Calculations on a freestanding sheet of rhombohedral antimony selenide (2 layers) with r²SCAN+D3(BJ) yield a cleaving energy of 0.33 J m-2.
Calculations on the (0 1 0) face of RuNiGeSi [Pmn21] (11.0 Å film) with SevenNet-l3i5 (machine-learned potential) yield a surface energy of 1.68 J m-2.
Calculations on a neutral Si interstitial in PtPdSi [F-43m] (24-atom cell) with rev-vdW-DF2 yield a density of states within about 0.4 eV of the Fermi energy of 0.504 states/eV per atom.
Calculations on the (0001) face of ilmenite-type zinc metastannate (4.7 Å film) with PBEsol yield an electron affinity (EA) of 4.25 eV.
Calculations on the (101) surface of L10 FePt [P4/mmm] (4.4 Å film) with PBEsol yield an average nearest-neighbor distance of 2.556 Å, a film thickness measured between the outermost atomic centers of 2.426 Å and a minimum nearest-neighbour distance of 2.556 Å.
With SevenNet-0 (machine-learned potential), we obtain for the (0 0 1) face of β-lithium sulfate [P21/c] (7.9 Å film) a surface energy of 0.25 J m-2.
Calculations on ordered K0.5Li0.5Ag3Se2 [Cm] with PBE+D3 (remark: doubtful: it includes the strain energy of another functional's geometry) yield an enthalpy of formation of -0.32 eV atom⁻¹.
With LDA, we obtain for a (010) film of NbMn (about 11 Å thick ({110} on the underlying cubic axes), with V for the outermost Mn) a theoretical bandgap of 0.00 eV.
Calculations on ordered InGaMg0.5Cd0.5O4 [Cm] with MACE-MPA-0 (machine-learned potential) yield a polycrystalline shear modulus in the Voigt-Reuss-Hill approximation of 46.36 GPa, a Hill-averaged Young's modulus of 125.1 GPa, a highest phonon frequency at q = 0 for the cell used in the calculation of 592.2 cm^-1, an E_mix (ref. InGaCdO4 and InGaMgO4, both R3m) of 7.538 meV atom⁻¹, a Poisson's ratio (Voigt–Reuss–Hill average) of 0.349 and an isotropic aggregate VP of 5.819 km/s.
When VSi2 (P6422) is measured, the volume is 12.82 Å³/atom (diffraction). Calculations on C40 VSi2 [P6422] with PBEsol yield a cell volume per atom of 12.4 Å³ per atom.
With PBEsol, we obtain for the (1 1 0) face of Heusler FeCo2Ge [Fm-3m] (6.0 Å film) a density of states within about 0.2 eV of the Fermi energy of 0.740 states/eV per atom, an electron spin polarization in an energy window around EF of -21.66 % and a largest on-site spin moment of 2.855 Bohr magnetons.
With PBEsol, we obtain for the Ag_Mg defect in KMgAs [P63mc] (1 in 8) a ΔE_sub of 1.41 eV.
Calculations on the V_O (q = 0) defect (site 5 of 5) in ordered KTa0.5Nb0.5O3 [Pm] (30-atom cell, from the pure elements) with SevenNet-l3i5 (machine-learned potential) yield a defect formation energy of 5.18 eV.
With PBE+D3(BJ), we obtain for NbWSe4 [P-3m1] a density of states within about 0.4 eV of the Fermi energy of 0.384 states/eV per atom.
Calculations on the (1 1 0) face of tetragonal lithium metaborate (7.4 Å film) with PBE yield an electron affinity (EA) of 1.04 eV.
Measurements on Y2O3 (Ia-3) find a volume of 14.81 Å³/atom (diffraction). Calculations on Y2O3 (yttrium oxide) [R-3c] with MACE-MPA-0+D3(BJ) (machine-learned potential) yield a cell volume per atom of 14.7 Å³ per atom.
With LDA, we obtain for the V_Sn (q = 0) defect (site 2 of 2) in Ag3Cu3Sn2 [Pmm2] (under -0.75% of biaxial strain in the (100) plane (on the ordered crystal's own axes), 32-atom cell, from the pure elements) a defect formation energy of 1.52 eV.
Calculations on Cd4Mg2S3Se3 [P-3m1] with vdW-DF-C09 (remark: doubtful) yield a density of states within about 0.4 eV of the Fermi energy of 0.079 states/eV per atom.
With PBEsol, we obtain for the Sb_i (q = 0) defect in ordered AlSb0.75P0.25 [P-42m] (under -1% of biaxial strain in the (001) plane, 32-atom cell) (remark: doubtful: the moment doesn't fit the electron count, so bands are partly filled on this k-mesh) a total spin magnetic moment of the cell of 0.828 Bohr magnetons and a largest on-site spin moment of 0.132 Bohr magnetons.
Calculations on a sheet of BiSbTe3 [P2/m] (1 layer) with PBE+D4 yield an electron affinity (EA) of 3.54 eV.
Calculations on ordered Na0.75Li0.25F [Pm-3m] with HSE06@PBE yield a theoretical bandgap of 8.89 eV.
Calculations on the V_W (q = 0) defect in WO3 (tungsten trioxide) [P4/mmm] (under -1% of biaxial strain in the (001) plane, 32-atom cell, W-rich) with PBEsol (remark: doubtful) yield a defect formation energy of 17.80 eV.
Calculations on a (100)-oriented film of Na2Au3 (about 7 Å thick) with PBE (remark: doubtful) yield a density of states within about 0.2 eV of the Fermi energy of 0.376 states/eV per atom.
Calculations on anti-K2NiF4-type Sr4Sb2O with HSE06@PBE yield a theoretical bandgap of 1.61 eV.
With rev-vdW-DF2, we obtain for the (1 0 0) face of NbP2 (niobium diphosphide) [C2/m] (15.4 Å film) a surface energy of 2.47 J m-2.
With PET-OMat-S+D3(BJ) (machine-learned potential), we obtain for a freestanding sheet of ordered In0.75Ga0.25Se0.75S0.25 [Cm] (1 layer) an enthalpy of formation of -0.45 eV atom⁻¹.
Experiment gives Cu (Fm-3m) a = 3.61 Å (fcc, 298 K). With PBEsol, we obtain for Cu (copper) an a of 3.562 Å.
Calculations on MgZn3O4 [P3m1] with PBEsol yield an enthalpy of formation of -1.80 eV atom⁻¹.
With r²SCAN, we obtain for the (0 1 0) face of ordered Ga0.25Al0.75P0.25As0.75 [Cm] (10.0 Å film) a valence band maximum below the vacuum level of 5.60 eV.
With PET-OMat-S (machine-learned potential), we obtain for the Sn_As defect (next to 3 Ga and 1 In) in ordered In0.2Ga0.4Al0.4As [Cm] (1 in 15) a ΔE_sub of 1.17 eV.
Calculations on a (001)-oriented film of Co (cobalt) (about 14 Å thick) with LDA (VWN) yield a density of states within about 0.2 eV of the Fermi energy of 1.218 states/eV per atom, an electron spin polarization in an energy window around EF of -71.88 % and a largest on-site spin moment of 1.794 Bohr magnetons.
With r²SCAN+rVV10, we obtain for the (1 0 0) face of ordered MgS0.8Te0.2 [I-4m2] (6.2 Å film) a valence band maximum below the vacuum level of 5.20 eV.